Pt6GeSi2 (P31m), +2.25% biaxial strain in the (0001) plane by r2SCAN+rVV10 → atomic volume 15.1 Å³ per atom
GaAl (R-3m), -3% biaxial strain in the (0001) plane, other dimensions held by DFT (PBEsol) → DOS within ~0.2 eV of E_F 0.376 states/eV per atom, average Fermi velocity 14.36 10⁵ m/s
NbMo5 (Cmmm), -1% biaxial strain in the (001) plane by RPBE → calculated band-gap energy 0.00 eV
HfZrTi2O8 (Pm), +2% uniaxial strain along [001] by DFT (PBEsol) → conduction-band effective mass 1.01 m_e
HgMg2SeTe2 (P3m1) by SevenNet-l3i5 (machine-learned potential) → ΔE_f -0.73 eV/atom
Zr2Fe (I4/mcm) by LAK (remark: doubtful: it includes the strain energy of another functional's geometry) → ΔE_f 0.30 eV/atom
HfTiO4 (P-4m2), on the lattice of HfZrO4 by DFT (PBEsol) → minimum optical phonon frequency ω_min at the Γ point (imaginary modes negative) -170.4 1/cm
PbHg4S5 (Imm2) by PBE+D3 (remark: doubtful: it includes the strain energy of another functional's geometry) → ΔE_f -0.21 eV/atom
YTe (F-43m) by revPBE → DOS within ~0.2 eV of E_F 0.711 states/eV per atom, average Fermi velocity 4.430 10⁵ m/s, total-energy difference E − E_P-6m2 365.2 meV atom⁻¹
BaSnPCl (R3m) by PET-OMat-S (machine-learned potential) → ΔE_f -1.22 eV/atom
K2PdCl4 (P4/mmm), +3.6% biaxial strain in the (100) plane by hybrid DFT (HSE06) → calculated smallest direct gap 2.939 eV; vs experimental value: unstrained K2PdCl4 (P4/mmm): optical gap = 1.83 eV (single crystal, 8 K, optical absorption)
MnGa4 (Im-3m) by DFT (PBE) → DOS within ~0.4 eV of E_F 0.337 states/eV per atom, highest spin moment of any atom 1.109 μB; vs experimental value: ordered moment = 0.8 μB (for Mn, at 1.5 K, by neutron powder diffraction, on a polycrystal)
Co2ZrTiO6 (R3) by DFT (PBE) → mass per unit volume 5.306 g/cm3, avg. NN distance r_NN 1.985 Å, lattice parameter a 5.227 Å, unit cell dimension c 14.01 Å, mean Co-site bond distance (CN = 6) 2.124 Å
SnSiSe4 (I-4) by MACE-MPA-0 (machine-learned potential) → atomic volume 30.3 Å³ per atom
Ge4SSe3 (Pm) by PBEsol0 → calculated smallest direct gap 2.192 eV
Sn4SSe3 (Pm) by rev-vdW-DF2 → calculated smallest direct gap 0.790 eV; vs experimental value: Sn4SSe3 (alloy, Pnma): band gap = 0.99 eV (77 K)
Ti3MoSi3Ge (Pmm2), +1.6% biaxial strain in the (100) plane by DFT-LDA → DOS within ~0.2 eV of E_F 0.629 states/eV per atom
Tl2BiSbSe4 (C2/m), +2% biaxial strain in the (010) plane, other dimensions held by HSEsol (remark: doubtful: the gap is so narrow that the bands may be crossed or inverted) → calculated band-gap energy 0.13 eV
CdSnN2 (R3m) by PET-MAD-S 1.6 (machine-learned potential) → G_Hill 41.24 GPa, E_Hill 110.7 GPa, elastic stiffness coefficient c11 185.6 GPa, elastic stiffness coefficient c12 86.20 GPa, elastic stiffness coefficient c13 73.91 GPa, elastic stiffness coefficient c33 209.7 GPa
SrCuMnAs2 (I-4m2) by DFT (PBEsol) → DOS within ~0.2 eV of E_F 0.405 states/eV per atom, spin polarization around the Fermi energy 11.93 %, highest spin moment of any atom 3.267 μB
Cd3Zn5S8 (P3m1) by Stillinger-Weber (force field) → elastic stiffness coefficient c44 27.91 GPa, Poisson's ratio from the Hill-averaged bulk and shear moduli 0.312, longitudinal sound velocity v_l (polycrystalline) 5.389 km s⁻¹, polycrystalline shear wave velocity 2.814 km s⁻¹, Debye temperature derived from elastic moduli 336.9 K
Ge2PbC3 (P3m1), -0.75% uniaxial strain along [0001] by DFT-LDA → DOS within ~0.2 eV of E_F 0.056 states/eV per atom, total energy per atom referenced to zero strain 0.759 meV atom⁻¹, uniaxial stress (tension positive) -2.598 GPa
WReS3Se (P3m1) by revTPSS → calculated band-gap energy 0.00 eV
Ge3Si3N8 (R3), +1.5% shear strain between [0001] and [11-20] by DFT (PBEsol) (remark: doubtful) → directional harmonic mean hole mass ⟨1/m_h*⟩⁻¹ 1.281 m_e